When MgIn2Se4 in I-4 is calculated with r²SCAN+rVV10, the atomic volume is 28 A^3/atom.
When LaBiTiO6 in P312 is calculated with r²SCAN+rVV10, the compression modulus is 134 GPa.
When ordered Cs0.5Rb0.5Se in Pmc2_1 is calculated with HSE06, the calculated smallest valence-to-conduction band separation at the same k-point is 2.28 eV and the calculated E_g^SOC is 2.18 eV.
When Na2Li2Mg2Sn6B9N9Se16 in P-6m2 is calculated with r²SCAN+rVV10, the formation energy from the elements is -1.0 eV/atom.
We ran r²SCAN+rVV10 on LiGeO2F in C2/m and found that its compression modulus is 106 GPa.
When RbAgZrTeSe2 in Cmcm is calculated with HSE06, the calculated smallest valence-to-conduction band separation at the same k-point is 0.44 eV and the calculated E_g^SOC is 0.35 eV.
When Va(Si) (q = 0) in CaVSi2O6 in C2/c (Si-rich limit) is calculated with r²SCAN+U, the energy of formation is 4.3 eV.
We ran r²SCAN0 on Ca7AgMg16F48 in C2/m (remark: the magnetic order is undecided) and found that its net magnetic moment μ is 0.0 μ_B/atom.
We ran r²SCAN on Hf2HTe in P4/nmm and found that its net magnetic moment μ is 0.0 μ_B/atom.
We ran r²SCAN on K5AgPb3I12 in Pm and found that its crystal density is 3.96 g cm⁻³, its signed distance to the hull of all other phases (positive above) is 22 meV atom⁻¹ and its atomisation energy per atom is 2.61 eV/atom.
We ran r²SCAN on NaY11C6 in Cm (remark: the magnetic order is undecided) and found that its net magnetic moment μ is 0.2 μ_B/atom.
When SrCa2Ni3Ir3 in C2 is calculated with r²SCAN, the modulus of elasticity in shear is 55 GPa and the Young's modulus E is 146 GPa.
When CsScO2 in P4/nmm is calculated with HSE06, the calculated smallest valence-to-conduction band separation at the same k-point is 5.26 eV.
We ran r²SCAN on Pd4ZnAs in Pnma and found that its atomic volume is 15 A^3/atom.
As measured, SnO (P4/nmm) has a bulk modulus of 35 GPa (powder, energy-dispersive X-ray diffraction under pressure). We ran r²SCAN+rVV10 on α-SnO and found that its compression modulus is 46 GPa.
In the lab, In2O3 (cubic, Ia-3) shows a band gap of 2.8 eV. When In2O3 in C2/m is calculated with HSE06, the calculated band gap is 2.6 eV.
When Bi2ZnTe2S2 in R-3m is calculated with HSE06, the calculated band gap is 1.2 eV.
When LiAlGeTe4 in I-4 is calculated with r²SCAN, the net magnetic moment μ is 0.0 μ_B/atom.
When Hg3Ga2S6 in P2_1 (ISPIN = 1) is calculated with r²SCAN, the formation energy from the elements is -0.5 eV/atom.
We ran HSE06 on Zn4PtO6 in Immm and found that its atomic volume is 11 A^3/atom.
We ran r²SCAN on the (001) KNaB2Te2O10 surface in Pna2_1 (remark: may be polar) and found that its E_surf is 0.9 J/m^2.
When IrSbTe in P2_13 is calculated with HSE06, the calculated band gap is 1.2 eV.
We ran HSEsol on Sr2GaSbO6 in I4/m and found that its atomic volume is 12 A^3/atom.
When Li2InBS4 in Pc is calculated with HSE06, the calculated band gap is 4.0 eV.